Computed values

Cs2MgI2Cl2 (I4/mmm)
functional: HSE
volume: 38.0 Å³/atom

Ga₂ZnSiAs₄ (I4̄2m), (100) biaxial strain, ε = -2%
functional: r²SCAN
volume: 21.6 Å³/atom

Bi₄Sb₂S₃ (P3̄m1), (0001) biaxial strain, ε = +1.5%
functional: PET-OMat-S+D3(BJ) (machine-learned potential)
volume: 28.1 Å³/atom

Na3TaO4 (C2/m)
functional: DFT-LDA
volume: 11.3 Å³/atom

CsSeO4 (P-1)
functional: GGA-PBEsol
volume: 20.3 Å³/atom

Cu₈Ru (I4/mmm), at 6 GPa
functional: PET-MAD-S 1.6 (machine-learned potential)
volume: 11.3 Å³/atom

LiKSe (P4/nmm)
functional: PET-OMAD-S (machine-learned potential)
volume: 23.8 Å³/atom
measured: volume 24.62 Å³/atom (diffraction)

Al₇P₂As₅ (R3m)
functional: r²SCAN
volume: 22.2 Å³/atom

L12 PbPt₃ (Pm3̄m)
functional: PET-OMat-S (machine-learned potential)
volume: 17.6 Å³/atom
measured: volume 16.71 Å³/atom (diffraction)

Ga₃Ru₂ (I4/mmm)
functional: MACE-MPA-0 (machine-learned potential)
volume: 14.2 Å³/atom

LiScTe2 (P-3m1)
functional: GGA-PBEsol
volume: 24.7 Å³/atom

SnPb₂SSe₂ (P3̄m1)
functional: optB86b-vdW
volume: 27.5 Å³/atom

Rb₂AsOF₅ (I4mm), (110) biaxial strain, ε = -1%
functional: SevenNet-l3i5 (machine-learned potential)
volume: 18.8 Å³/atom

antimony selenobromide (P3m1)
functional: rev-vdW-DF2
volume: 29.8 Å³/atom

ZnPb₃S₃Te (Pm)
functional: GGA-PBEsol
volume: 31.1 Å³/atom

InTaS₂ (P6̄m2), ε_[0001] = +1.2%, uniaxial
functional: HSE
volume: 21.0 Å³/atom